First-principles data

| Crystal | Space group | Case | Theory | Result | expt. |
|---|---|---|---|---|---|
| Mg₂ZnO₃ | Immm | ε = +1.6% along [001], all other strain components zero | optB86b-vdW | calculated lowest direct bandgap 3.502 eV | - |
| AlBP₂ | P3m1 | +0.5% uniaxial deformation along [11̄00] | DFT (r2SCAN) | calculated lowest direct bandgap 1.543 eV | - |
| ZrSi5N8 | R-3m | on the lattice of ZrGe5N8 | hybrid DFT (HSE06) | calculated lowest direct bandgap 2.250 eV | - |
| CSe₂ | Cmce | - | HISS | calculated lowest direct bandgap 3.503 eV | - |
| GaAs | - | +0.75% shear deformation between [110] and [001] | r2SCANh | calculated lowest direct bandgap 1.525 eV; strain energy Es 0.246 meV/atom; stress in shear 0.462 GPa | unstrained GaAs (zincblende, F-43m): band gap = 1.43 eV |
| NaBaLaI₆ | P3 | - | WC | calculated lowest direct bandgap 2.422 eV | - |
| Sr₃PbO₄ | Pm3̄m | in the unit cell of Sr₃CaO₄ | hybrid DFT (HSE06) | calculated lowest direct bandgap 2.035 eV | - |
| Al₂TeSe₄ | I4/m | -1% uniaxial deformation along [110] | DFT (r2SCAN) | calculated lowest direct bandgap 2.077 eV | - |
| Pb₃CdSe₄ | C2/m | (010) plane strained biaxially by -2.25%, remaining dimensions unchanged | HSE12 | calculated lowest direct bandgap 1.401 eV | - |
| In3GaP3As | Cm | -2.4% biaxial strain in the (001) plane | GW (G0W0@r2SCAN) | calculated lowest direct bandgap 1.157 eV | - |
| MgCdHg₂Se₄ | I4̄2m | +0.8% uniaxial deformation along [100] | PBE0 | calculated lowest direct bandgap 1.686 eV; strain energy Es 0.153 meV/atom; uniaxial normal stress (compression negative) 0.220 GPa | - |
| LuSc₃S₄F₄ | I4mm | (110) plane strained biaxially by +2.25%, remaining dimensions unchanged | HISS+SOC | calculated lowest direct bandgap 2.212 eV; strain energy Es 11.78 meV/atom; avg. in-plane stress (+ = tension) 5.511 GPa | - |
| N | C222₁ | - | HSE06+D3 | calculated lowest direct bandgap 9.734 eV | N2 (Pa-3): optical gap = 8.5 eV (film, 6 K, VUV absorption) |
| AuAlSe₂ | P4₂/m | - | GW (G0W0@r2SCAN) | calculated lowest direct bandgap 4.530 eV | - |
| Be2C3 | Pnnm | +3.6% uniaxial strain along [010], other dimensions held | AK13 | calculated lowest direct bandgap 2.541 eV | - |
| MgHg₂Se₂Te | Imm2 | - | vdW-DF-cx | calculated lowest direct bandgap 0.188 eV | - |
| GeSi₂ | P3̄m1 | (0001) biaxial strain, ε = -1.5% | GW (G0W0@LDA) | calculated lowest direct bandgap 1.838 eV | - |
| In3Ga2B2N7 | R3m | - | hybrid DFT (HSE06) | calculated lowest direct bandgap 1.013 eV | - |
| Na₂LiRhCl₆ | R3 | -0.8% uniaxial deformation along [0001] | DD-r2SCANH | calculated lowest direct bandgap 5.630 eV | - |
| beta-NaN₃ | - | - | r2SCAN+D4 | calculated lowest direct bandgap 4.867 eV | - |
| BeAg₂GeTe₃Se | P1 | (001) biaxial strain, ε = +3% | hybrid DFT (HSE06) | calculated lowest direct bandgap 1.288 eV; strain energy Es 7.627 meV/atom; avg. in-plane stress (+ = tension) 1.454 GPa | - |
| Ag2SiS3 | Cc | -3% uniaxial strain along [010], other dimensions held | HISS | calculated lowest direct bandgap 3.221 eV; strain energy Es 6.192 meV/atom; uniaxial normal stress (compression negative) -3.133 GPa | - |
| ScAg2GaS4 | I-4 | - | hybrid DFT (HSE06) | calculated lowest direct bandgap 3.113 eV | - |
| NbIrSn | F-43m | +1.6% biaxial strain in the (001) plane | hybrid DFT (HSE06) | calculated lowest direct bandgap 1.664 eV | - |